DFT results

Ba3AlSb3 (Cmce)
functional: DFT-r2SCAN
average volume per atom: 39 Å3/atom

NiSi15(CN2)8N16 (P1)
functional: DFT-HSE06
calculated energy gap: 0.6 eV

tungsten nitride (W$_{2}$N) (P6$_{3}$/mmc), (10$\bar{1}$0)-oriented surface
functional: DFT-r2SCAN
surface energy σ: 3.0 J/m²

Hf2HgN (Cmcm)
functional: DFT (LDA)
rigidity modulus: 85 GPa
E: 221 GPa

hafnium zirconium molybdenum oxide (HfZr$_{3}$Mo$_{8}$O$_{32}$) (C2), (11$\bar{1}$)-oriented surface
functional: DFT-r2SCAN
surface energy σ: 0.7 J/m²

calcium manganese titanium oxide (CaMnTi$_{2}$O$_{6}$) (R3)
functional: r2SCAN+U
average volume per atom: 11 Å3/atom

ZnNiGeO4 (P4122)
functional: r2SCAN+U
bulk modulus K: 201 GPa

Ca3Pd7Si4 (C2/m), (20-1) surface
functional: DFT-r2SCAN
surface energy σ: 1.0 J/m²

Ga2 Ge1 N4 Zn1 (I$\bar{4}$2m)
functional: r2SCAN+rVV10
calculated energy gap: 2.0 eV
measured: Ga2 Ge1 N4 Zn1 (alloy, P63mc): band gap = 3.02 eV

copper magnesium vanadium oxide (CuMgV$_{2}$O$_{7}$) (Cc)
functional: DFT-HSE06
calculated energy gap: 3.6 eV

iron aluminum germanide (Fe$_{6}$AlGe) (P4/mmm), (112)-oriented surface
functional: PET-MAD
non-dissociative H$_{2}$O adsorption energy for structures optimised and evaluated with a machine-learning interatomic potential: -0.41 eV

iron cobalt boride (FeCoB$_{2}$) (Pmc2$_{1}$), (102)-oriented surface
functional: the study of adsorption in BEEF-vdW (on RPBE's structures)
BEEF-vdW error estimate for E$_{ads}$(O): 0.21 eV

intermetallic Hf$_{2}$Be$_{2}$In (P4/mbm), (211)-oriented surface
functional: DFT-r2SCAN
surface energy σ: 2.2 J/m²

MoAg8Ge7Si8P24 (Cm)
functional: DFT-r2SCAN
remark: the magnetic order is undecided
largest site-resolved magnetic moment: 0.39 μB
spontaneous magnetization: 0.00 T
Fermi-level spin polarization magnitude: 0.00 %
ferromagnetic stabilization energy relative to the lowest competing magnetic order: -3 meV per magnetic atom

TlSbO3 (R-3)
functional: DFT-r2SCAN
average volume per atom: 18 Å3/atom
measured: TlSbO3 (P6322): volume = 17.40 Å³/atom (diffraction)

zirconium tungsten oxide (ZrW$_{2}$O$_{8}$) (C2/c), element: H
functional: DFT-HSE06
mean hydrogen binding energy at interstitial sites: -0.31 eV
volumetric strain ΔV/V$_{0}$ due to filling with H: -1.4 %
calculated band gap after filling with hydrogen: 0.48 eV

HfVIr (Imma), (013) surface
functional: DFT-r2SCAN
E$_{vac}$ − E$_{F}$: 4.3 eV

intermetallic GdCoIn$_{5}$ (P4/mmm)
functional: DFT-r2SCAN
largest site-resolved magnetic moment: 7.18 μB
spontaneous magnetization: 0.00 T
Fermi-level spin polarization magnitude: 0.00 %
ferromagnetic stabilization energy relative to the lowest competing magnetic order: -23 meV per magnetic atom

scandium molybdenum nitride (Sc$_{3}$MoN$_{4}$) (C2/m)
functional: DFT-HSE06
calculated energy gap: 0.6 eV

hafnium zirconium nickel antimonide (HfZr$_{2}$Ni$_{4}$Sb$_{4}$) (I$\bar{4}$2m), (110)-oriented surface, slab: large
functional: the study of adsorption in BEEF-vdW (on RPBE's structures)
BEEF-vdW error estimate for E$_{ads}$(C): 0.25 eV

Y$_{2}$C electride
functional: r2SCAN+rVV10
E$_{surf}$ for the lowest-energy termination of the most easily formed face: 0.98 J/m²
Φ (lowest-energy face, lowest-energy termination): 3.62 eV

Nb3Tc (P4/mmm), (101) surface
functional: DFT-r2SCAN
surface energy σ: 2.9 J/m²

sodium copper selenide (Na$_{3}$CuSe$_{2}$) (R$\bar{3}$c)
functional: r2SCAN+rVV10
rigidity modulus: 13 GPa
E: 34 GPa

BeSiAsP (I212121)
functional: DFT-HSE06
calculated energy gap: 1.5 eV